Task: estimate the r²SCAN result for the (001) surface of rock-salt CaSe in Fm-3m (5.9 Å film).
Answer: electron affinity 2.19 eV
In experiments on CaSe (Fm-3m), the electron affinity is 2.32 eV (temperature dependence of conductivity and thermionic emission).

Q: What does WC give for SiGe2N4(010) surface in #11 (6.0 Å film)?
A: The electron affinity is 4.79 eV.

Q: What does HSE give for the (11-20) surface of InAlP2 in P3m1 (6.0 Å film)?
A: The electron affinity is 4.21 eV.

Task: estimate the vdW-DF-C09 result for the (010) surface of In2GaP2As in Imm2 (12.3 Å film).
Answer: electron affinity 3.87 eV

Task: estimate the GGA-PBE result for a nanosheet of Ti2Mo2TeSe7 (remark: doubtful).
Answer: electron affinity 5.31 eV

Q: What does HSE06@PBE give for monoclinic hafnia(010) surface in #14 (10.3 Å film)?
A: The electron affinity is 1.55 eV.
In experiments on HfO2 (phase not stated), the electron affinity is 2.7 eV.

Q: What does PBEsol+D3 give for Ga3P2As(11-20) surface in #156 (7.8 Å film)?
A: The electron affinity is 4.19 eV.

Task: estimate the GGA-PBE result for a neutral Se vacancy (next to 1 Bi and 2 Sb) in a sheet of BiSbSeTe2 (20-atom cell) (remark: doubtful).
Answer: electron affinity 4.61 eV

Q: What does r²SCAN give for a (100) thin film of ZnO (zinc oxide) (about 11 Å thick)?
A: The electron affinity is 4.35 eV.

Task: estimate the PBE+D3(BJ) result for a nanosheet of Sc2Te3 (scandium(III) telluride) in #166 (2 layers).
Answer: electron affinity 4.84 eV

Task: estimate the HSE06@PBE result for cotunnite-type calcium hydride(010) surface in #62 (7.1 Å film).
Answer: electron affinity 0.84 eV

Q: What does HSE give for Cs2TiPCl(11-20) surface in #187 (4.3 Å film) (remark: doubtful: this k-mesh is coarse for a metal)?
A: The electron affinity is 1.84 eV.

Task: estimate the HSE06@PBE result for CaBe2CS(11-20) surface in #156 (5.1 Å film).
Answer: electron affinity 1.77 eV

Q: What does GGA-PBEsol give for a sheet of PbSnO2?
A: The electron affinity is 2.24 eV.

Q: What does HSE06@PBE give for the (110) surface of rock-salt LiCl in Fm-3m (12.6 Å film)?
A: The electron affinity is 1.28 eV.

Q: What does SCAN give for alpha-cristobalite silica(001) surface in #92 (7.1 Å film)?
A: The electron affinity is 4.56 eV.
Experiment gives SiO2 (phase not stated) an electron affinity of 0.9 eV.

Q: What does DFT-LDA give for a sheet of InGaSe2 in R3m (1 layer) (remark: doubtful)?
A: The electron affinity is 4.77 eV.

Q: What does HSE give for the (110) surface of zinc-blende InSb in F-43m (4.7 Å film)?
A: The electron affinity is 3.49 eV.
Experiment gives the (110) surface of InSb (F-43m) an electron affinity of 4.59 eV (single crystal, (110) face, photoelectric threshold minus gap).

Task: estimate the GGA-PBEsol result for the (001) surface of MgTa2O6 in P42/mnm (9.2 Å film).
Answer: electron affinity 5.00 eV

Q: What does PBEsol+D3(BJ) give for a nanosheet of CdSnS2 (cadmium tin sulfide) in #160 (1 layer) (remark: doubtful)?
A: The electron affinity is 5.49 eV.

Q: What does GGA-PBE give for the (11-20) surface of CaPbS2 in R-3m (6.1 Å film)?
A: The electron affinity is 3.48 eV.

Task: estimate the HSE result for the (10-10) surface of wurtzite CdS in P63mc (14.3 Å film).
Answer: electron affinity 4.11 eV
Experimentally, CdS (P63mc) has an electron affinity of 4.8 eV (single crystal, photoemission).

Q: What does HSE03 give for the (110) surface of RbKBrI in P4/mmm (7.1 Å film)?
A: The electron affinity is 1.59 eV.

Task: estimate the r²SCAN+D4 result for a nanosheet of Bi2Sb2Se3Te3 in #12 (2 layers).
Answer: electron affinity 4.56 eV